Q: What does HSEsol give for tetragonal La2O2Te (lanthanum oxytelluride) (I4/mmm)?
A: The computed bandgap energy is 2.76 eV.

Q: What does PBE+D3 give for hexagonal Ni12P7Yb2 (P-6)?
A: The E_f is -0.83 eV atom⁻¹.

Task: estimate the MS2 result for rock-salt cobalt(II) oxide (Fm-3m) (remark: the same as without the splitting, since it is a metal in MS2).
Answer: frequency of the highest optical mode at Γ with LO–TO splitting 425 cm^-1
Measurements on it find a zone-centre LO phonon of 520 cm⁻¹ (rock-salt, neutron scattering).

Q: What does G₀W₀@HSE06 give for orthorhombic Cs2HgSe8Sn3 (P2_12_12_1) (using the r2SCAN-rVV10 relaxed structure)?
A: The computed bandgap energy is 2.43 eV.
In the lab, Cs2HgSe8Sn3 (P212121) shows a band gap of 1.96 eV (orthorhombic).

Task: estimate the r2SCAN+rVV10 result for cubic double perovskite barium zinc tungstate.
Answer: E_f -2.77 eV atom⁻¹

Q: What does revPBE+D3 give for gadolinium orthoferrite (GdFeO3) (remark: in its own antiferromagnetic order)?
A: The magnetization M is 0.00 μB per atom.
As measured, it has a saturation moment per atom of 0.0098 μB (orthoferrite, in a saturating field, weak ferromagnetic moment of canted antiferromagnet).

Q: What does HSE06+D3 give for orthorhombic NiNb2O6 (nickel niobate) (Pbcn) (remark: D3 may have made this false)?
A: The spin magnetic moment μS on the nickel atom is 1.71 μB.

Task: estimate the rev-vdW-DF2 result for CaAl2Si2O7(OH)2·H2O (Cmcm).
Answer: E_f -2.49 eV atom⁻¹
Experimentally, it has a formation enthalpy of -4846 kJ/mol for CaAl2Si2O7(OH)2(H2O) (lawsonite, 298 K).

Q: What does rev-vdW-DF2 give for orthorhombic silicon disulfide?
A: The V/N is 24.2 Å³/atom.
In the lab, it shows a volume of 24.96 Å³/atom (diffraction).

Task: estimate the r2SCAN+D3 result for tetragonal Fe2As (diiron arsenide) (P4/nmm).
Answer: isotropic shear modulus 31.9 GPa, aggregate Young's modulus 87.2 GPa, polycrystalline Poisson's ratio ν 0.369, C11 149 GPa, C12 77.2 GPa and C13 88.3 GPa

Task: estimate the HSE06 hybrid DFT result for zinc-blende beryllium telluride.
Answer: isotropic shear modulus 43.7 GPa, aggregate Young's modulus 106 GPa, polycrystalline Poisson's ratio ν 0.208, C11 104 GPa, C12 38.5 GPa and C13 38.5 GPa
When BeTe (F-43m) is measured, the C11 is 89 GPa (film, Raman frequencies of folded acoustic phonons).

Q: What does revTPSS give for hexagonal Na2O2 (sodium peroxide) (P-62m)?
A: The a-axis length is 6.234 Å and the c-axis lattice parameter is 4.485 Å.
In experiments on it, a = 6.22, c = 4.47 Å (diffraction).

Task: estimate the HSE06+D3 result for DyVO4 (I41/amd).
Answer: bulk modulus B0 152 GPa
Measurements on it find a bulk modulus of 118 GPa (powder, high-pressure X-ray diffraction in boron nitride).

Task: estimate the BEEF-vdW result for monoclinic KLuW2O8 (potassium lutetium tungstate) (C2/c).
Answer: V/N 13.6 Å³/atom
Experimentally, it has a volume of 12.85 Å³/atom (293 K, diffraction).

Task: estimate the HISS result for monoclinic BLiO3Sr (P2_1/c) (structure from r2SCAN relaxation).
Answer: computed direct gap Eg^dir 7.43 eV

Task: estimate the r2SCAN meta-GGA result for tetragonal CaC2 (calcium carbide) (I4/mmm).
Answer: computed bandgap energy 1.65 eV

Q: What does HSE06 hybrid DFT give for filled skutterudite CeFe4P12 (Im-3) (on the r2SCAN structure)?
A: The computed bandgap energy is 1.16 eV.
In experiments on it, the optical gap is 0.23 eV (filled skutterudite, optical).

Task: estimate the vdW-DF3-opt2 result for tetragonal ZrSiS (zirconium silicon sulfide) (P4/nmm).
Answer: longitudinal wave velocity vl 7.27 km s⁻¹, speed of sound (shear) 4.38 km s⁻¹ and Debye characteristic temperature 559 K

Task: estimate the PBE0 result for rock-salt thorium mononitride.
Answer: V/N 17.0 Å³/atom
Experimentally, it has a volume of 17.01 Å³/atom (diffraction).

Task: estimate the HSE06, corrected for spin-orbit coupling result for monoclinic Sb2O5 (antimony(V) oxide) (C2/c).
Answer: computed direct gap Eg^dir 2.47 eV

Task: estimate the r2SCAN+rVV10 result for hexagonal Li3N (lithium nitride) (P6/mmm).
Answer: V/N 10.8 Å³/atom
In experiments on it, the volume is 11.36 Å³/atom (diffraction).

Q: What does MS2 give for CsCl-type thallium(I) chloride?
A: The zone-center TO phonon frequency is 50.8 cm^-1.
In experiments on it, the zone-centre TO phonon is 63 cm⁻¹ (infrared reflectivity oscillator fit).

Q: What does r2SCAN+D4 give for cotunnite-type stannous chloride (Pnma)?
A: The E_f is -1.20 eV atom⁻¹.
In the lab, SnCl2 (Pnma) shows a formation enthalpy of -325.1 kJ/mol (298 K, tabulated standard enthalpy of formation).

Q: What does r2SCAN meta-GGA give for wurtzite zinc oxide (P6_3mc)?
A: The a-axis length is 3.236 Å and the c-axis lattice parameter is 5.210 Å.
When it is measured, a = 3.249, c = 5.205 Å (hexagonal).